First-principles data

Compound	Space group	System	experiment	Theory	Result
(11-1)-oriented CaPb₇Ti₁₂O₃₂ surface	No. 8	-	-	r²SCAN+rVV10	γ_surf 0.84 J/m2
SrRhGa₆	No. 123	-	-	DFT (r2SCAN)	ρ_calc 6.62 g cm⁻³; decomposition energy ΔE_d (compound minus competing phases) 17 meV per atom; cohesive energy per atom 3.53 eV/atom; DOS at the Fermi level 0.33 per eV per atom
Ga7VMo8O32	Fmm2	-	-	r²SCAN+U	ρ_calc 5.92 g cm⁻³; decomposition energy ΔE_d (compound minus competing phases) 23 meV per atom
(010)-oriented Mn₅B₆ surface	No. 65	slab: large	-	RPBE	RPBE-calculated hydrogen adsorption energy ΔE_H* -0.03 eV; RPBE-calculated chlorine adsorption energy ΔE_Cl* -1.10 eV; RPBE adsorption energy of H relative to that of Cl 1.08 eV
WGe2	Pnma	(210) surface	-	RPBE	γ_surf 1.52 J/m2
Zr₅Ga₂C₃	No. 166	-	-	DFT (r2SCAN)	total magnetic moment per atom 0.00 μB per atom
CsCl-type LiAg	-	-	-	RPA on RPBE's orbitals, for r²SCAN's lowest face	surface energy in the random phase approximation 0.78 J/m2
HfGeTe	No. 129	-	density = 9.88 g/cm³ (tetragonal, X-ray density)	DFT (r2SCAN)	ρ_calc 8.83 g cm⁻³; decomposition energy ΔE_d (compound minus competing phases) -23 meV per atom; cohesive energy per atom 4.93 eV/atom; DOS at the Fermi level 0.20 per eV per atom
Ti₆Al₇	No. 166	-	-	DFT (r2SCAN)	ρ_calc 3.79 g cm⁻³; decomposition energy ΔE_d (compound minus competing phases) 42 meV per atom; cohesive energy per atom 4.50 eV/atom; DOS at the Fermi level 0.52 per eV per atom
Ba₃GeO₄	No. 31	-	-	DFT (r2SCAN)	energy to create one oxygen vacancy on a crystal facet 4.52 eV
rock salt LaSb	-	-	bulk modulus = 71.5 GPa	r²SCAN+rVV10	bulk elastic modulus 57 GPa
K₂Ti₄O₉	No. 12	-	band gap = 3.54 eV (optical absorption edge)	hybrid DFT (HSE06)	calculated min. direct gap 4.88 eV
PdO₂	No. 164	-	PdO2 (rutile, P42/mnm): density = 7.44 g/cm³ (powder, pycnometric)	DFT (r2SCAN)	ρ_calc 6.49 g cm⁻³; decomposition energy ΔE_d (compound minus competing phases) 17 meV per atom; cohesive energy per atom 3.69 eV/atom
Rh3CuAl2	P-3m1	-	-	DFT (r2SCAN)	bulk elastic modulus 214 GPa
CdAlAsSe	No. 160	point defect V_Se×	-	DFT (r2SCAN)	M_tot(with vacancy) − M_tot(pristine) 0.00 Bohr magnetons
AgZn₂BO₄	No. 31	elements: metals	-	DFT (r2SCAN)	formation energy E_f of the most favorable swap defect between two different elements 0.99 eV